Simulation summary

With DFT-HSE06, we obtain for a (100) slab of Ir2HfSc (slab thickness ca. 9 Å, Miller indices {110} in the underlying cubic lattice, Pt substitution at the outermost Ir positions) a WF of 4.08 eV.
With DFT-PBEsol, we obtain for ZnAl3 (C2/m) (remark: without LO-TO splitting) a highest optical phonon frequency at Γ of 295 cm⁻¹.
Calculations on BaEuFe2O5 (P4/mmm) with DFT-r2SCAN (remark: not the ground state) yield a near-Fermi-level density of states (DOS, window half-width ≈ 0.4 eV) of 0.429 states/eV per atom, a spin polarization around the Fermi energy of 1.38 % and a maximum site-projected spin moment of 6.319 Bohr magnetons.
With DFT-HSE06, we obtain for a Te-on-I substitution (site 2 of 2) in YNaK2I6 (R3, No. 146) (1 out of 18) a calculated largest gap near E_F of 2.294 eV, a calculated energy of the lowest unoccupied state relative to the highest occupied state of 1.294 eV, a net spin magnetic moment per cell of 1 Bohr magnetons and a maximum site-projected spin moment of 0.617 Bohr magnetons.
Calculations on the neutral O self-interstitial in V4CaO8 (P1, No. 1) (supercell of 26 atoms) with DFT-r2SCAN (remark: doubtful: the cells may differ in a second way, such as a distortion that only some of them made, so their differences needn't come from the stated change) yield a maximum change in position of a host atom of 1.347 angstrom.
Calculations on the (010) surface of Zr2FeSi2 (C2/m) (5.8 Å film) with DFT-r2SCAN (remark: doubtful) yield a net spin moment of 0.30 Bohr magnetons per atom.
Calculations on a neutral Ge vacancy in Ca2GeP2 (Cmc21) (30-atom cell, from the pure elements) with DFT-HSE06 (remark: doubtful: it includes the strain energy of another functional's geometry) yield a formation enthalpy of 1.50 eV.
With DFT (LDA), we obtain for a neutral Al-on-Sb antisite (site 1 of 4) in Ga4AlAsSb4 (Imm2) (30-atom cell) a maximum site-projected spin moment of 0.000 Bohr magnetons.
With r2SCAN+D3(BJ), we obtain for AlIn2Zr (I4/mmm, No. 139) an atomic volume of 20.3 Å^3/atom.
Calculations on a (0 0 1)-oriented β-lead dioxide surface (3.4-Å-thick slab) with SCAN yield a valence band maximum below the vacuum level of 8.24 eV.
Calculations on neutral interstitial N in Rh3V (P63/mmc, No. 194) (V-rich environment, 24 atoms per supercell) with DFT-HSE06 (remark: doubtful: it includes the strain energy of another functional's geometry) yield a formation enthalpy of 0.93 eV.
With SevenNet-l3i5 (machine-learned potential), we obtain for MgZn2S3 (Imm2) an atomic volume of 21.2 Å^3/atom.
Calculations on a (1 0 0)-oriented Cu2AgPt surface (I4/mmm, No. 139) (6.0-Å-thick slab) with DFT-r2SCAN yield an average nearest-neighbour interatomic distance of 2.590 angstrom, a film thickness measured between the outermost atomic centers of 4.152 angstrom and a minimum atomic pair distance r_min of 2.552 angstrom.
Calculations on Li2PbF6 (P-31m) with DFT-r2SCAN (remark: doubtful: it includes the strain energy of another functional's geometry) yield a formation energy of -2.66 eV per atom.
Calculations on the (101) surface of Zr4NiGa (P4/mcc) (4.1 Å film) with DFT-PBEsol yield a near-Fermi-level density of states (DOS, window half-width ≈ 0.2 eV) of 1.196 states/eV per atom.
With mBEEF, we obtain for ZrTi4NbN6 (P3m1) a near-Fermi-level density of states (DOS, window half-width ≈ 0.4 eV) of 0.405 states/eV per atom.
Calculations on a (1 0 1)-oriented Cu2SiSe4 surface (I-42m, No. 121) (9.5-Å-thick slab) with PET-OMat-S (machine-learned potential) yield a surface formation energy of 0.24 J m-2.
Calculations on PtU2C2 (I4/mmm, No. 139) with DFT-HSE06 yield a calculated band gap of 0.00 eV. As measured, it has a band gap of 0 eV (a metal, no gap).
With rev-vdW-DF2, we obtain for a two-dimensional crystal of 2H-niobium ditelluride (1-layer) an energy of cleavage of 0.45 J m-2.
With WC, we obtain for NiPt3 (Pmmm, No. 47) a net spin moment of 0.31 Bohr magnetons per atom.
Calculations on a (1 1 0)-oriented NbTa8 surface (I4/mmm, No. 139) (13.9-Å-thick slab) with DFT-HSE06 yield a WF of 4.92 eV.
With DFT-PBEsol, we obtain for a (110) slab of Co2TiSi (ca. 8 Å thick, outermost cobalt exchanged for nickel) (remark: doubtful) a maximum site-projected spin moment of 0.794 Bohr magnetons.
With DFT-r2SCAN, we obtain for N substituting for O (site 1 of 2) in NaLa2TaO6 (R3) (1 in 24) (remark: doubtful: it includes the strain energy of another functional's geometry) a ΔE_sub of 5.46 eV.
Calculations on Ga4CoCa (Pmma, No. 51) with DFT-HSE06 yield a near-Fermi-level density of states (DOS, window half-width ≈ 0.4 eV) of 0.228 states/eV per atom.